Formula  Symmetry  Case  Method  Magnetic moment [μB/atom]  measured
MnHgNa2Cl6  R3, no. 146  magnetic moments reversed on every other (10-10) plane  v2-sregTM  0.00  -
rokühnite (H4FeO2Cl2)  -  +1.5% [001] uniaxial strain  vdW-DF-cx  0.44  unstrained H4FeO2Cl2 (C2/m): saturation moment per atom 0.4722 μB (in a saturating field, 4 K, static-field magnetization)
Fe2As2O7  P21/c  -  TASK  0.73  -
TiCoF6  Fm-3m, no. 225  at the lattice parameters of MnTiF6  HSE06 hybrid DFT  0.38  -
FeLaSe3  Pnma, no. 62  ferromagnetic  HSE06 hybrid DFT  0.90  -
Pt2MnZr  P4/mmm, no. 123  -  WC  0.71  -
TiNa2FCl4  P4/mmm, no. 123  -  r2SCAN meta-GGA  0.12  -
manganic oxide  R-3, no. 148  -3% equibiaxial strain in (0001), other strain components zero  HSE06 hybrid DFT  1.60  -